{"formula": "Sc2Pt3Sn(10-10) surface", "sg": "No. 164", "case": "4.0 Å film", "xc": "PBEsol", "WF [eV]": 3.84}
{"formula": "Na2CdSiSe3S", "sg": "Cm", "xc": "HSEsol", "average electron effective mass [m_e]": 0.22}
{"formula": "Zr4RuRh3", "sg": "Amm2", "xc": "PET-OMAD-S (machine-learned potential)", "formation energy from the elements [eV atom⁻¹]": -0.75}
{"formula": "fergusonite YTaO4", "sg": "No. 15", "case": "C-on-O substitution (3-fold site), 12.5% C", "xc": "r2SCAN+rVV10", "total spin moment per cell [Bohr magnetons]": 2, "largest on-site spin moment [Bohr magnetons]": 1.041}
{"formula": "Mg3N2(11-20) surface", "sg": "No. 167", "case": "8.1 Å film", "xc": "HSE06", "theoretical smallest direct gap [eV]": 1.262, "observed": "bulk Mg3N2 (Ia-3): band gap 2.8 eV"}
{"formula": "Zr6AlGa2N3", "sg": "No. 12", "xc": "HSEsol", "density of states within about 0.4 eV of the Fermi energy [states/eV per atom]": 0.297, "mixing energy relative to Zr2GaN and Zr2AlN in the R-3m structure [meV per atom]": 3.377}
{"formula": "InGa7Se4S4", "sg": "No. 6", "xc": "r2SCAN+D3(BJ)", "theoretical width of the largest electronic gap close to E_F [eV]": 1.628, "theoretical E_LUMO − E_HOMO [eV]": 1.628}
{"formula": "Li3AcAsP", "sg": "No. 12", "xc": "PBEsol", "formation energy from the elements [eV atom⁻¹]": -0.99}
{"formula": "Ag2CuSiS4", "sg": "No. 82", "case": "Sb-on-Si substitution, 1 in 4", "xc": "HSE06", "density of states within about 0.4 eV of the Fermi energy [states/eV per atom]": 0.478}
{"formula": "MoRh4(110) surface", "sg": "No. 87", "case": "4.3 Å film", "xc": "HSE12", "theoretical electronic band gap [eV]": 0.00}
{"formula": "YRh2Sn", "sg": "No. 194", "case": "neutral Rh antisite on the Y site, 32-atom cell", "xc": "HISS", "density of states within about 0.4 eV of the Fermi energy [states/eV per atom]": 0.449}
{"formula": "BaSi2", "sg": "No. 212", "case": "Be-on-Si substitution, 12.5% Be", "xc": "HSE12", "remark": "doubtful", "total spin moment per cell [Bohr magnetons]": 0.250, "largest on-site spin moment [Bohr magnetons]": 0.010}
{"formula": "L21 TiCu2Al", "case": "Ca-on-Ti substitution, 1 in 8", "xc": "SG4", "substitution energy [eV]": 0.80}
{"formula": "NiAs-type AlP(11-20) surface", "case": "10.7 Å film", "xc": "PBEsol", "WF [eV]": 5.50}
{"formula": "SnGeBi4Te8", "sg": "No. 8", "xc": "r2SCAN+D3(BJ)", "length of lattice vector a [Å]": 28.55, "b [Å]": 4.360, "length of lattice vector c [Å]": 7.557, "density ρ [g/cc]": 7.259, "avg. NN distance r_NN [Å]": 3.022, "lattice angle β of the conventional cell [°]": 95.09}
{"formula": "GaAl4P4As(010) surface", "sg": "No. 8", "case": "3.9 Å film", "xc": "HSEsol", "remark": "doubtful: it includes the strain energy of another functional's geometry", "E_surf [J m⁻²]": 0.80}
{"formula": "Pt4SSe3Te4", "sg": "No. 6", "xc": "vdW-DF", "density of states within about 0.4 eV of the Fermi energy [states/eV per atom]": 0.321}
{"formula": "cotunnite HfO2", "sg": "No. 62", "case": "Co-on-Hf substitution, 25% Co", "xc": "PBEsol", "total spin moment per cell [Bohr magnetons]": 1, "largest on-site spin moment [Bohr magnetons]": 0.693}
{"formula": "ZrS", "sg": "P4/nmm", "case": "P substituting for S, 1 in 16", "xc": "r2SCAN+rVV10", "substitution energy [eV]": 0.58}
{"formula": "Ag4Al", "sg": "I4/m", "case": "(101) surface, 10.2 Å film", "xc": "BLYP", "remark": "doubtful: it includes the strain energy of another functional's geometry", "E_surf [J m⁻²]": 0.45}
{"formula": "KNaPb2Br6", "sg": "No. 146", "case": "neutral Br antisite on the Pb site (site 2 of 2), 30-atom cell", "xc": "PBEsol+D3(BJ)", "theoretical width of the largest electronic gap close to E_F [eV]": 1.573, "theoretical E_LUMO − E_HOMO [eV]": 0.000}
{"formula": "K2VBr6(111) surface", "sg": "No. 225", "case": "11.7 Å film", "xc": "r2SCAN", "remark": "doubtful: the run may have ended in a false, metastable or unconverged electronic or spin state", "WF [eV]": 6.00}
{"formula": "CsHg2InSe4", "sg": "I222", "case": "As substituting for Se, 1 in 16", "xc": "LDA", "remark": "doubtful: it includes the strain energy of another functional's geometry", "substitution energy [eV]": 1.78}
{"formula": "Sc3TaNb2C6(010) surface", "sg": "No. 12", "case": "14.3 Å film", "xc": "HSE06", "remark": "doubtful: it includes the strain energy of another functional's geometry", "E_surf [J m⁻²]": 3.20}